{"formula": "HfTi2C3", "sg": "I4/mmm, #139", "xc": "r²SCAN", "density of states within about 0.4 eV of the Fermi level [states/eV per atom]": 0.135}
{"formula": "Sr4Cu4ScAl3N4", "sg": "I4mm, #107", "xc": "GGA-PBEsol", "density of states within about 0.4 eV of the Fermi level [states/eV per atom]": 0.267, "highest zone-centre vibration of the computed cell [cm⁻¹]": 784.3, "energy of mixing from SrCuAlN and SrCuScN in the P4/nmm structure [meV/atom]": 3.601}
{"formula": "Sn3Ge5Si4", "sg": "Pm, #6", "case": "B replacing Si (next to 3 Ge and 1 Si), 6.25% B", "xc": "GGA-PBEsol", "density of states within about 0.4 eV of the Fermi level [states/eV per atom]": 0.107}
{"formula": "HfZrMoRh", "sg": "P4mm, #99", "case": "neutral Mo vacancy, 32-atom cell", "xc": "r²SCAN", "density of states within about 0.4 eV of the Fermi level [states/eV per atom]": 0.836}
{"formula": "BaMgAuZn", "sg": "R3m, #160", "case": "neutral Au vacancy, 32-atom cell", "xc": "r²SCAN", "density of states within about 0.4 eV of the Fermi level [states/eV per atom]": 0.596}
{"formula": "Mg4Ag2Cu", "sg": "R-3m, #166", "case": "neutral Ag vacancy, 28-atom cell", "xc": "r²SCAN", "density of states within about 0.4 eV of the Fermi level [states/eV per atom]": 0.317}
{"formula": "Sr2Ag4GaSn3", "sg": "C222", "xc": "AM05", "density of states within about 0.4 eV of the Fermi level [states/eV per atom]": 0.471}
{"formula": "Ta2NbW13", "sg": "Amm2", "xc": "SG4", "density of states within about 0.4 eV of the Fermi level [states/eV per atom]": 0.409}
{"formula": "TaCu2Al", "sg": "P4mm, #99", "case": "neutral Ta on the Al site, 32-atom cell", "xc": "r²SCAN", "density of states within about 0.4 eV of the Fermi level [states/eV per atom]": 0.386}
{"formula": "Ba2NiOsO6", "sg": "Fm-3m, #225", "xc": "MS1", "density of states within about 0.4 eV of the Fermi level [states/eV per atom]": 0.358, "spin polarisation near the Fermi level [%]": 92.53, "largest spin moment on one atom [μB]": 1.740, "lab value": "ordered moment 2.13 μB (for Ni, 5 K, neutron powder diffraction in 45 kOe)"}
{"formula": "Zr4RhCo", "sg": "I422, #97", "xc": "HSE06", "density of states within about 0.4 eV of the Fermi level [states/eV per atom]": 0.890}
{"formula": "ZrTa2WC4", "sg": "I-4m2", "xc": "GGA-PBEsol", "density of states within about 0.4 eV of the Fermi level [states/eV per atom]": 0.361}
{"formula": "Sc4As3Se", "sg": "Cmmm, #65", "case": "I replacing Se, 1 in 4", "xc": "MS1", "density of states within about 0.4 eV of the Fermi level [states/eV per atom]": 0.295}
{"formula": "InCoSb", "sg": "F-43m, #216", "xc": "HISS", "density of states within about 0.4 eV of the Fermi level [states/eV per atom]": 0.435}
{"formula": "TaW3S2Se6", "sg": "Pm, #6", "case": "Sb replacing Se (site 5 of 6), 1 in 12", "xc": "rVV10", "density of states within about 0.4 eV of the Fermi level [states/eV per atom]": 0.513}
{"formula": "V8Ga2C3N3", "sg": "P-3m1, #164", "xc": "LAK", "density of states within about 0.4 eV of the Fermi level [states/eV per atom]": 0.602}
{"formula": "Rb2NbCl6", "sg": "Fm-3m", "case": "Bi substituting for Nb, 1 in 4", "xc": "GGA-PBEsol", "remark": "doubtful: the average over energy may be far from the value at the Fermi level itself, and can even change the other way", "density of states within about 0.4 eV of the Fermi level [states/eV per atom]": 0.615}
{"formula": "Co4NiSi5", "sg": "P4/m", "xc": "HSE06", "density of states within about 0.4 eV of the Fermi level [states/eV per atom]": 0.273, "spin polarisation near the Fermi level [%]": -47.76, "largest spin moment on one atom [μB]": 0.900}
{"formula": "Ba2PdAg3Sb4", "sg": "P-4m2", "case": "Pb substituting for Ag (4-fold site), 1 in 12", "xc": "GGA-PBEsol", "density of states within about 0.4 eV of the Fermi level [states/eV per atom]": 0.413}
{"formula": "MgSc3Fe8", "sg": "R3m, #160", "xc": "GGA-PBEsol", "density of states within about 0.4 eV of the Fermi level [states/eV per atom]": 0.905, "spin polarisation near the Fermi level [%]": -2.30, "largest spin moment on one atom [μB]": 1.607}
{"formula": "ScGaAl", "sg": "P-6m2, #187", "case": "Ge replacing Ga, 1 in 12", "xc": "HSE06", "density of states within about 0.4 eV of the Fermi level [states/eV per atom]": 0.293}
{"formula": "NbAu2", "sg": "P6/mmm, #191", "case": "Mn replacing Nb, 1 in 9", "xc": "r2SCAN+rVV10", "density of states within about 0.4 eV of the Fermi level [states/eV per atom]": 0.354, "spin polarisation near the Fermi level [%]": 8.48, "largest spin moment on one atom [μB]": 4.305}
{"formula": "ScHf2Ga9", "sg": "P4/mmm, #123", "case": "neutral Ga on the Sc site, 48-atom cell", "xc": "GGA-PBEsol", "density of states within about 0.4 eV of the Fermi level [states/eV per atom]": 0.358}
{"formula": "Ir2Pt", "sg": "Cmcm, #63", "case": "Co replacing Pt, 1 in 12", "xc": "GGA-PBEsol", "density of states within about 0.4 eV of the Fermi level [states/eV per atom]": 1.154, "spin polarisation near the Fermi level [%]": 0.67, "largest spin moment on one atom [μB]": 1.451}
{"formula": "Zr3CoSi3", "sg": "C2/m", "case": "Mo substituting for Zr (7-fold site), 1 in 18", "xc": "r²SCAN", "density of states within about 0.4 eV of the Fermi level [states/eV per atom]": 0.516}
{"formula": "PtAg4", "sg": "R-3m, #166", "case": "Au replacing Ag (next to 12 Ag), 1 in 28", "xc": "r²SCAN", "density of states within about 0.4 eV of the Fermi level [states/eV per atom]": 0.315}
{"formula": "Ti10AlGa", "sg": "C2/m, #12", "xc": "rSCAN", "density of states within about 0.4 eV of the Fermi level [states/eV per atom]": 1.188}
{"formula": "Sn4S5SeTe2", "sg": "Pm, #6", "case": "Sb replacing S (site 3 of 5), 1 in 10", "xc": "rev-vdW-DF2", "density of states within about 0.4 eV of the Fermi level [states/eV per atom]": 0.275}
{"formula": "La2Pt3IrSn4", "sg": "C222, #21", "case": "neutral Sn vacancy (site 1 of 3), 30-atom cell", "xc": "r2SCAN+SOC", "density of states within about 0.4 eV of the Fermi level [states/eV per atom]": 0.592}
{"formula": "Ba2SrAu6", "sg": "P-31m, #162", "xc": "GGA-PBEsol", "remark": "doubtful: the average over energy may be far from the value at the Fermi level itself, and can even change the other way", "density of states within about 0.4 eV of the Fermi level [states/eV per atom]": 0.350}
{"formula": "Ti2RuPt5", "sg": "Pbam", "case": "neutral Ti-on-Pt antisite (site 3 of 3), 32-atom cell", "xc": "BEEF-vdW", "density of states within about 0.4 eV of the Fermi level [states/eV per atom]": 0.564}
{"formula": "MgAuZn2", "sg": "I4/mmm, #139", "case": "Cd replacing Zn, 1 in 16", "xc": "r2SCAN+SOC", "remark": "doubtful", "density of states within about 0.4 eV of the Fermi level [states/eV per atom]": 0.222}